Calculated properties

formula  space group  system  functional  atomic volume [Å³ per atom]  lab value
Y3Au2In  P4/mmm  -2% biaxial strain in the (100) plane  PBEsol  23.1  -
InAlP2  P-4m2  at 2 GPa  SevenNet-0 (machine-learned potential)  22.7  -
SiGe  Imm2  -2.4% biaxial strain in the (001) plane  LDA  21.5  -
Sc3SnC  Pm-3m, No. 221  -  PBEsol  18.0  -
Al3PAs2  Imm2, No. 44  at 8 GPa  GFN1-xTB (tight binding)  19.6  -
Mg4ZnS2Te3  R3m, No. 160  -  PBE0  28.1  -
Rb2MoO2S2  C2/c, No. 15  -  SevenNet-l3i5 (machine-learned potential)  28.0  -
Ag2InGaTe4  I-4, No. 82  at 2 GPa  HSE06  31.2  -
WV2C2  R-3m, No. 166  -  optB86b-vdW  10.7  -
RbMgCsF4  I4mm, No. 107  -  PBEsol  17.3  -
CdZn2Te3  Cc  -  bond-order (force field)  29.4  -
GaAl6BN8  P-4m2, No. 115  +2% biaxial strain in the (001) plane  r²SCAN  10.1  -
cadmoselite (CdSe)  -  -1% uniaxial strain along [1-100]  BEEF-vdW  30.5  unstrained CdSe (P63mc): volume = 28.05 Å³/atom (diffraction)
Ti2VC2N  C2/m, No. 12  -  HSE03  9.3  -
TiNbAl  P63/mmc, No. 194  -  rev-vdW-DF2  16.7  -
Fe2Co4NiPtB4  Amm2, No. 38  -  HISS  9.6  -